Calculated properties

1. CrRh4RuAl2 in P4/mmm: BEEF-vdW volume 14.0 Å³ per atom
2. YInOTe2 in P4/nmm: DFT-PBEsol volume 25.5 Å³ per atom
3. In6Se5 in C2/m: DFT-r2SCAN volume 26.5 Å³ per atom
4. tantalum arsenide in P6_3/mmc: DFT-PBEsol volume 21.3 Å³ per atom
5. Ta3Co5 in Cmmm, -1.2% uniaxial strain along [010]: DFT-PBEsol volume 12.7 Å³ per atom
6. CoNiO3 in R-3: optB88-vdW volume 8.9 Å³ per atom
7. bismuth dioxide in C2/c, (100) plane strained biaxially by +1.5%: DFT-HSE06 volume 15.1 Å³ per atom [measured: unstrained BiO2 (C2/c): volume 13.98 Å³/atom (diffraction)]
8. sodium selenate in Cmcm, -0.75% strain applied along the [010] axis: DFT-PBEsol volume 13.9 Å³ per atom [measured: unstrained Na2SeO4 (Fddd): volume 13.94 Å³/atom (diffraction)]